| crystal | space group | case | functional | remark | volume [Å³/atom] | measured |
|---|---|---|---|---|---|---|
| Bi2O3 | Fdd2 | - | PET-OMat-S (machine-learned potential) | - | 24.8 | Bi2O3 (P-421c): volume = 16.88 Å³/atom (diffraction) |
| Ti₂As₂TeSe | Imm2 | - | r2SCAN meta-GGA | - | 19.2 | - |
| Ba₂Zn₃ | C2/m | - | PET-MAD-S 1.6 (machine-learned potential) | - | 29.6 | - |
| PdNi₅ | Cmmm | - | HSEsol | doubtful: the cell isn't fully relaxed | 11.6 | - |
| LaY₃In₄O₁₂ | Pm | - | HSE06 hybrid DFT | - | 13.2 | - |
| Rb₂ThPbS₄ | P2/m | - | MACE-MPA-0+D3(BJ) (machine-learned potential) | - | 29.7 | - |
| Sc₃HfZr₂P₆ | C2/m | - | r2SCAN+rVV10+SOC | - | 18.3 | - |
| Sc₃AlO | Pm-3m | - | r2SCAN meta-GGA | - | 16.7 | - |
| Y₂PdRh | P4/mmm | - | revTPSS | - | 20.3 | - |
| manganese aluminium boride MAB phase | Cmmm | biaxially strained by +3% in the (001) plane | r2SCAN meta-GGA | - | 9.3 | unstrained Mn2AlB2 (Cmmm): volume = 9.35 Å³/atom (diffraction) |
| ordered Ta₀.₅Nb₀.₅N | P31m | - | DFT (PBEsol) | - | 11.2 | - |
| BaMgN12 | F222 | - | HISS | - | 14.1 | - |
| Au₂SiS₃ | Cc | - | HSE06 hybrid DFT | - | 23.8 | - |
| CaZn₃ | Pm-3m | - | PBEsol+D3(BJ) | - | 17.9 | - |
| rock-salt lead monotelluride | - | uniaxial [111] strain of +1.2% | r2SCAN+rVV10 | - | 34.4 | unstrained PbTe (Fm-3m): volume = 33.73 Å³/atom (diffraction) |
| YIn₂ScO₆ | P1 | - | DFT (PBEsol) | - | 13.2 | - |